## ScIrSb [F-43m]
r2SCAN results
shear modulus: 56 GPa
Young's modulus: 148 GPa

## MoV2N3 [P-6m2, No. 187]
r2SCAN results
shear modulus: 251 GPa
Young's modulus: 610 GPa

## NpWO6 [Pc]
r2SCAN+U results
shear modulus: 39 GPa
Young's modulus: 83 GPa

## Bi8Cu3LiTe2 [R3m, No. 160]
r2SCAN+rVV10 results
shear modulus: 17 GPa
Young's modulus: 45 GPa

## YMg9 [R-3m]
r2SCAN results
shear modulus: 17 GPa
Young's modulus: 45 GPa

## AlAs7 [P213, No. 198]
r2SCAN+rVV10 results
shear modulus: 9 GPa
Young's modulus: 23 GPa

## Pd3CaO6 [Cmmm, No. 65]
r2SCAN results
shear modulus: 69 GPa
Young's modulus: 184 GPa

## Re3Bi3O11 [Pn-3, No. 201]
r2SCAN results
shear modulus: 78 GPa
Young's modulus: 201 GPa

## BiYO4 [P2/c, No. 13]
r2SCAN+rVV10 results
shear modulus: 37 GPa
Young's modulus: 103 GPa

## ScCoB2 [Cmcm]
r2SCAN results
shear modulus: 153 GPa
Young's modulus: 370 GPa

## C40 TiSi2 [P6222]
r2SCAN results
shear modulus: 128 GPa
Young's modulus: 299 GPa
measured: TiSi2 (Fddd): shear modulus = 116.9 GPa (single crystal, Hill average of Nakamura's measured elastic constants), Young's modulus = 255.6 GPa (ceramic, 293 K, hot pressed, grain size 20-30 um)

## Al3Mn4Si5 [P4mm, No. 99]
r2SCAN results
shear modulus: 141 GPa
Young's modulus: 337 GPa

## hcp Ti
r2SCAN results
shear modulus: 54 GPa
Young's modulus: 139 GPa
measured: shear modulus = 44 GPa (hexagonal), Young's modulus = 116 GPa (hcp)

## WV5Si2 [Pmn21, No. 31]
r2SCAN results
shear modulus: 103 GPa
Young's modulus: 267 GPa

## YAlSi2O4N2 [C2/c]
r2SCAN results
shear modulus: 115 GPa
Young's modulus: 286 GPa

## ZnTe [P6422, No. 181]
r2SCAN+rVV10 results
shear modulus: 31 GPa
Young's modulus: 80 GPa
measured: ZnTe (F-43m): shear modulus = 23.5 GPa, Young's modulus = 61.1 GPa

## WTaB2 [Amm2, No. 38]
r2SCAN results
shear modulus: 216 GPa
Young's modulus: 532 GPa

## Ga9ON7 [P3m1, No. 156]
r2SCAN results
shear modulus: 77 GPa
Young's modulus: 201 GPa

## Li2SrTiSe4 [I-42m]
r2SCAN results
shear modulus: 14 GPa
Young's modulus: 38 GPa

## LuInO3 [R-3]
r2SCAN results
shear modulus: 69 GPa
Young's modulus: 182 GPa

## AuLaSrTe3 [Pnma, No. 62]
r2SCAN results
shear modulus: 16 GPa
Young's modulus: 41 GPa

## LiGeB6 [Cmce, No. 64]
r2SCAN results
shear modulus: 140 GPa
Young's modulus: 326 GPa

## TiGeO4 [P21212]
r2SCAN+rVV10 results
shear modulus: 110 GPa
Young's modulus: 289 GPa

## chalcopyrite NaPN2
r2SCAN+rVV10 results
shear modulus: 92 GPa
Young's modulus: 228 GPa

## Au2BaSiSe4 [I222, No. 23]
r2SCAN+rVV10 results
shear modulus: 11 GPa
Young's modulus: 30 GPa

## GeSiTe3 [P-31m, No. 162]
r2SCAN+rVV10 results
shear modulus: 13 GPa
Young's modulus: 35 GPa

## TlCuO [Cmcm]
r2SCAN+U results
shear modulus: 4 GPa
Young's modulus: 11 GPa

## WAl6La4Sr4SiO24 [Cmmm, No. 65]
r2SCAN results
shear modulus: 128 GPa
Young's modulus: 315 GPa

## BiY2S [R-3m, No. 166]
r2SCAN results
shear modulus: 46 GPa
Young's modulus: 113 GPa

## La4O5 [I4/m, No. 87]
PBEsol results
shear modulus: 41 GPa
Young's modulus: 109 GPa

## Ni7Mn [Fm-3m, No. 225]
r2SCAN results
shear modulus: 104 GPa
Young's modulus: 266 GPa

## Sc3S4 [Pm-3m, No. 221]
r2SCAN results
shear modulus: 64 GPa
Young's modulus: 157 GPa